Calculated properties

PBE gives beta-manganese(II) pyrovanadate (space group #12) (uniaxial strain ε = +3% along [100]) a volume of 12.8 Å³/atom. In the lab, unstrained Mn2V2O7 (C2/m) shows a volume of 12.85 Å³/atom (diffraction).
PBEsol gives trigonal MgZnO2 (space group #156) a volume of 11.8 Å³/atom.
PBE+D3 gives trigonal strontium cerium oxide (space group #156) (+0.8% isotropic strain within the (0001) plane) a volume of 15.5 Å³/atom.
PET-OMat-S (machine-learned potential) predicts that orthorhombic IrMoO5 (space group #38) (-1.6% isotropic strain within the (001) plane) has a volume of 13.0 Å³/atom.
PET-OMAD-S (machine-learned potential) gives rhombohedral B13Ge2 (space group #166) a volume of 9.3 Å³/atom.
PBEsol predicts that rhombohedral Ge4TeSe3 (space group #160) (uniaxial strain ε = +2.4% along [0001]) has a volume of 23.5 Å³/atom.
EAM (force field) gives cubic NiPtCu6 (space group #225) a volume of 11.6 Å³/atom.
SevenNet-l3i5 (machine-learned potential) predicts that monoclinic Sr2RuSnO6 (space group #12) (uniaxial strain ε = +3% along [001]) has a volume of 13.4 Å³/atom.
PBEsol predicts that Al3As2Sb (space group I-4m2) (Imm2 order) has a volume of 24.9 Å³/atom.
SCAN predicts that cubic titanium (space group #225) has a volume of 17.2 Å³/atom. In the lab, Ti (P63/mmc) shows a volume of 17.64 Å³/atom (diffraction).
PET-OMat-S (machine-learned potential) gives rhombohedral Ge2HfN4 (space group #160) a volume of 11.5 Å³/atom.
PBE+D3(BJ) predicts that K2Hg3Ge2S8 (space group C2) has a volume of 25.8 Å³/atom. When K2Hg3Ge2S8 (C2) is measured, the volume is 25.76 Å³/atom (293 K, diffraction).
MACE-MPA-0 (machine-learned potential) predicts that tetragonal Ba4Hf3ZrO10S2 (space group #99) (+2% isotropic strain within the (001) plane) has a volume of 17.2 Å³/atom.
PET-MAD-S 1.6+D3(BJ) (machine-learned potential) gives Mg3Cd5Te8 (space group Amm2) (Amm2 order with 54% unlike pairs) a volume of 33.9 Å³/atom.
GFN1-xTB (tight binding) predicts that monoclinic Al4PAs3 (space group #6) has a volume of 21.5 Å³/atom.
SevenNet-0 (machine-learned potential) predicts that orthorhombic WTi2VO8 (space group #47) (uniaxial strain ε = -0.5% along [100]) (remark: doubtful: it relaxed to a cell whose proportions differ from the given one's by over 8%) has a volume of 11.1 Å³/atom.
PET-OMat-S (machine-learned potential) gives MgMnZnN3 (space group Cc) a volume of 11.8 Å³/atom.
PBE gives orthorhombic Zn3S2Se (space group #21) a volume of 19.2 Å³/atom.
MS2 gives CdZn5S4Se2 (space group P3m1) a volume of 21.5 Å³/atom.
PET-OMat-S (machine-learned potential) gives cubic Zr6NiZn (space group #200) a volume of 20.3 Å³/atom.
PBE gives Zr6Fe7Ga16 (space group I4/mmm) a volume of 15.7 Å³/atom.
optB86b-vdW gives trigonal GeNb3C3Sn (space group #156) a volume of 17.1 Å³/atom.
CHGNet 0.3.0 (machine-learned potential) predicts that tetragonal Pb2SnTiO6 (space group #123) (external pressure of 6 GPa) has a volume of 12.8 Å³/atom.
r²SCAN predicts that orthorhombic Hf2ZrNbO8 (space group #65) has a volume of 12.4 Å³/atom.